Simulation summary

orthorhombic zinc cadmium mercury selenide ZnCd₂HgSe₄ in Pmm2; r2SCAN; D_calc: 6.125 g/cm³; nearest-neighbor distance averaged over all atoms: 2.559 Å; a: 4.245 Å; length of lattice vector b: 8.529 Å; lattice constant c: 6.040 Å; Zn-site bond length averaged over the 4 nearest neighbours: 2.480 Å
orthorhombic GeO in Pmn2₁; r2SCAN+rVV10; D_calc: 4.822 g/cm³; nearest-neighbor distance averaged over all atoms: 1.923 Å; a: 2.966 Å; length of lattice vector b: 4.463 Å; lattice constant c: 4.611 Å; Ge-site bond length averaged over the 3 nearest neighbours: 1.933 Å
triclinic cesium magnesium beryllium iodide CsMgBeI₅ in P1; HSE06; D_calc: 3.713 g/cm³; nearest-neighbor distance averaged over all atoms: 2.680 Å; a: 6.509 Å; length of lattice vector b: 7.044 Å; lattice constant c: 8.843 Å; d_avg (I site to first-shell neighbours): 2.467 Å
monoclinic Hf₂ZrS₂Te₂Se₂ in C2/m; r2SCAN+D3(BJ); D_calc: 6.492 g/cm³; nearest-neighbor distance averaged over all atoms: 2.652 Å; a: 14.55 Å; length of lattice vector b: 3.754 Å; lattice constant c: 9.049 Å; conventional-cell β: 106.6 deg
orthorhombic lanthanum bismuth arsenide La₃BiAs₂ in Immm; r2SCAN; D_calc: 6.683 g/cm³; nearest-neighbor distance averaged over all atoms: 3.109 Å; a: 4.470 Å; length of lattice vector b: 6.385 Å; lattice constant c: 13.51 Å; Bi-site bond length averaged over the 6 nearest neighbours: 3.256 Å
orthorhombic calcium lutetium gallium silicide CaLuGaSi in Amm2; r2SCAN; D_calc: 5.729 g/cm³; nearest-neighbor distance averaged over all atoms: 2.760 Å; a: 3.946 Å; length of lattice vector b: 4.303 Å; lattice constant c: 10.68 Å; Lu-site bond length averaged over the 7 nearest neighbours: 3.035 Å
monoclinic hafnium titanium silicide HfTiSi₄ in C2/m; r2SCAN; D_calc: 6.256 g/cm³; nearest-neighbor distance averaged over all atoms: 2.634 Å; a: 9.300 Å; length of lattice vector b: 3.047 Å; lattice constant c: 6.813 Å; conventional-cell β: 111.4 deg
cubic strontium magnesium silicide Sr₇MgSi₄ in P-43m; r2SCAN; D_calc: 2.964 g/cm³; nearest-neighbor distance averaged over all atoms: 3.220 Å; a: 7.490 Å; avg. distance from Mg to its 4 NNs: 3.173 Å; avg. distance from Sr to its 4 NNs: 3.254 Å
monoclinic CrWCu₈ intermetallic in P2/m; r2SCAN; D_calc: 10.27 g/cm³; nearest-neighbor distance averaged over all atoms: 2.507 Å; a: 4.264 Å; length of lattice vector b: 2.677 Å; lattice constant c: 10.58 Å; conventional-cell β: 94.21 deg
C49 TiSi₂ in Cmcm; r2SCAN; D_calc: 4.066 g/cm³; nearest-neighbor distance averaged over all atoms: 2.489 Å; a: 3.529 Å; length of lattice vector b: 13.51 Å; lattice constant c: 3.564 Å; Ti-site bond length averaged over the 10 nearest neighbours: 2.658 Å [experiment: density 3.9 g/cm³ (C49); TiSi2 (Cmcm): a = 3.55, b = 13.49, c = 3.55 Å (film, X-ray diffraction, on the paper's own axes)]
Zn2Mg2SeTe3 in R3m; r2SCAN; D_calc: 4.541 g/cm³; nearest-neighbor distance averaged over all atoms: 2.622 Å; a: 4.353 Å; lattice constant c: 42.86 Å; Zn-site bond length averaged over the 4 nearest neighbours: 2.635 Å
tetragonal SrZrO₃ in I4/mcm; r2SCAN; D_calc: 5.412 g/cm³; nearest-neighbor distance averaged over all atoms: 2.196 Å; a: 5.771 Å; lattice constant c: 8.358 Å; avg. distance from Zr to its 6 NNs: 2.093 Å [experiment: density 5.3 g/cm³ (tetragonal perovskite, 1173 K, theoretical density), a = 5.85, c = 8.295 Å (tetragonal, high-temperature form, above 900 C)]
monoclinic potassium silver gold chloride K₃AgAu₂Cl₆ in C2/m; PBEsol; D_calc: 3.083 g/cm³; nearest-neighbor distance averaged over all atoms: 2.475 Å; a: 8.491 Å; length of lattice vector b: 14.56 Å; lattice constant c: 7.735 Å; conventional-cell β: 110.4 deg
BaCaBiTaO6 in R3; r2SCAN; D_calc: 7.320 g/cm³; nearest-neighbor distance averaged over all atoms: 2.122 Å; a: 5.983 Å; lattice constant c: 14.56 Å; Ta-site bond length averaged over the 6 nearest neighbours: 2.008 Å
hexagonal MgPt₂ intermetallic in P-62m; r2SCAN; D_calc: 14.87 g/cm³; nearest-neighbor distance averaged over all atoms: 2.783 Å; a: 4.859 Å; lattice constant c: 4.528 Å; Pt-site bond length averaged over the 12 nearest neighbours: 2.795 Å
Cd6S5Se in C2/m; r2SCAN; D_calc: 6.102 g/cm³; nearest-neighbor distance averaged over all atoms: 2.708 Å; a: 6.729 Å; length of lattice vector b: 11.65 Å; lattice constant c: 6.726 Å; conventional-cell β: 109.5 deg